DFT results

Q: What does PBE+D3(BJ) give for ScGa$_2$P$_2$As in #187?
A: The density of states within about 0.2 eV of the Fermi level is 0.135 states/eV per atom.

Task: estimate the HSE06@PBE result for a sheet of MoS3.
Answer: calculated smallest direct gap 2.422 eV

Q: What does MACE-MPA-0 (machine-learned potential) give for Ge$_3$Si$_3$N$_8$ in #9 (under an applied pressure of 20 GPa)?
A: The volume is 11 Å³/atom.

Q: What does PBEsol give for Li$_2$TaNbO$_6$ in #148?
A: The lattice constant a is 5.162 Å, the lattice constant c is 13.72 Å, the density is 6.037 g/cm³, the mean distance to the nearest neighbour is 1.982 Å, the shortest distance from Li to its first shell of neighbours is 1.986 Å and the longest distance from Li to its first shell of neighbours is 1.986 Å.

Task: estimate the r2SCAN result for KScHf$_2$O$_6$ in #25.
Answer: density 6.372 g/cm³, mean distance to the nearest neighbour 2.063 Å, lattice constant a 3.594 Å, lattice constant b 7.858 Å, lattice constant c 4.956 Å and mean distance from the Hf site to its 5 nearest neighbours 2.005 Å

Q: What does PBEsol give for Pt3Cd3Pb2 in Pmm2?
A: The volume is 20 Å³/atom.

Q: What does PBEsol give for In$_3$PAsSb in #8 (under biaxial strain of +2.4% in the (100) plane)?
A: The lattice constant a is 14.28 Å, the lattice constant b is 4.447 Å, the lattice constant c is 6.289 Å, the density is 5.297 g/cm³, the mean distance to the nearest neighbour is 2.629 Å and the shortest distance from Sb to its first shell of neighbours is 2.806 Å.

Q: What does r2SCAN give for ScAlO3 in R-3c?
A: The volume is 9 Å³/atom.
When ScAlO3 (Pnma) is measured, the volume is 9.30 Å³/atom (293 K, diffraction).

Q: What does PBEsol give for B1 ZnO (under biaxial strain of -3% in the (110) plane)?
A: The energy relative to the unstrained cell is 17.84 meV/atom and the mean in-plane stress, positive in tension is -9.228 GPa.

Task: estimate the WC result for PdAuAg$_6$ in #123 (under biaxial strain of -0.8% in the (001) plane).
Answer: calculated band gap 0.0 eV

Task: estimate the PBE result for HfZrNb2Se8 in P2/m.
Answer: density of states within about 0.4 eV of the Fermi level 0.748 states/eV per atom

Task: estimate the rSCAN result for HfZrTiGeO$_8$ in #82 (+3% (001) biaxial strain, out-of-plane dimension fixed).
Answer: calculated band gap 3.3 eV

Q: What does HSE06@PBE give for a sheet of GeP?
A: The calculated smallest direct gap is 2.511 eV.

Task: estimate the PBE result for hexagonal WSi$_2$ in #180 (under biaxial strain of -2.4% in the (0001) plane).
Answer: strain normal to the (0001) plane 1.781 %

Task: estimate the LDA result for Ga$_2$InN$_3$ in #139.
Answer: formation energy -0.2 eV/atom

Q: What does PBEsol give for GeTeSe$_4$ in #65?
A: The density of states within about 0.2 eV of the Fermi level is 0.624 states/eV per atom.

Task: estimate the GW (G₀W₀@PBE) result for TlPbI3 in Pm-3m (at 4 GPa).
Answer: calculated band gap 1.4 eV
When TlPbI3 (Cmcm) is measured, the optical gap is 2.17 eV (at an unstated temperature, by optical absorption, on a single crystal).

Q: What does r2SCAN give for KNaNiF$_4$ in #42 (under biaxial strain of -1.5% in the (001) plane)?
A: The volume is 13 Å³/atom.

Task: estimate the PBEsol result for TiTaC2 in P4/mmm (+2% uniaxial strain along [100], other dimensions held).
Answer: lowest optical phonon at the zone centre (negative if imaginary) 234.8 cm⁻¹

Task: estimate the PET-OMat-S (machine-learned potential) result for InAlN2 in Pna21.
Answer: energy relative to the P3m1 structure -106.6 meV/atom

Task: estimate the PW91 result for Zr$_2$Ni in #140 (under an applied pressure of 4.5 GPa).
Answer: calculated band gap 0.0 eV
Experiment gives Zr2Ni (I4/mcm) at ambient pressure a band gap of 0 eV (a metal, no gap).

Task: estimate the PBEsol result for Y$_2$GeMoS$_8$ in #119 (under biaxial strain of -2% in the (001) plane).
Answer: strain normal to the (001) plane 1.256 %

Q: What does PBE give for α-NaS in #189 (under an applied pressure of 1 GPa)?
A: The volume is 22 Å³/atom.
Experimentally, NaS (R-3m) at ambient pressure has a volume of 26.23 Å³/atom (diffraction).

Q: What does rev-vdW-DF2 give for filled skutterudite LaFe$_4$P$_{12}$ (under biaxial strain of +1.5% in the (001) plane)?
A: The calculated band gap is 0.0 eV.
As measured, unstrained LaFe4P12 (LaFe4P12 type, Im-3) has a band gap of 0 eV (a metal, no gap).

Task: estimate the SevenNet-l3i5 (machine-learned potential) result for Sc$_5$Al$_2$N$_7$ in #12 (remark: without LO-TO splitting).
Answer: highest zone-center phonon frequency 682 cm-1

Q: What does PBEsol give for rhombohedral Sb in R-3m (-1% biaxial strain in the (0001) plane)?
A: The volume is 30 Å³/atom.
In the lab, unstrained Sb (R-3m) shows a volume of 30.21 Å³/atom (299 K, diffraction).

Q: What does r2SCAN+rVV10 give for AlOCl in #59 (+2% [100] uniaxial strain, lateral dimensions fixed) (remark: without LO-TO splitting)?
A: The highest zone-center phonon frequency is 815 cm-1.

Task: estimate the Stillinger-Weber (force field) result for Hg$_2$SSe in #156.
Answer: elastic constant C44 19.17 GPa, Poisson's ratio (Hill average) 0.340, longitudinal speed of sound in a polycrystal 3.313 km/s, transverse speed of sound in a polycrystal 1.631 km/s and elastic Debye temperature 182.7 K

Task: estimate the PBEsol+D3(BJ) result for Zn$_3$S$_2$Se in #186.
Answer: calculated smallest direct gap 1.673 eV

Task: estimate the PBEsol result for B2 YRh (uniaxially strained by -1.5% along [001]).
Answer: volume 19 Å³/atom
When unstrained YRh (Pm-3m) is measured, the volume is 19.77 Å³/atom (diffraction).

Task: estimate the PBE result for AgF2H in R-3m.
Answer: elastic constant C33 57.36 GPa, elastic constant C44 4.03 GPa, Poisson's ratio (Hill average) 0.435, longitudinal speed of sound in a polycrystal 3.269 km/s, transverse speed of sound in a polycrystal 1.107 km/s and elastic Debye temperature 152.1 K

Q: What does PBE+D3(BJ) give for GaAlNAs in Pmm2?
A: The mean Fermi velocity is 4.970 10⁵ m/s.